How well do first-principles methods describe NH4(H3PO4)(H2PO4) (P21/c)?

Volume. Calculations give 8.84 Å³/atom with r2SCAN+rVV10. In the lab it is 8.93 Å³/atom (diffraction).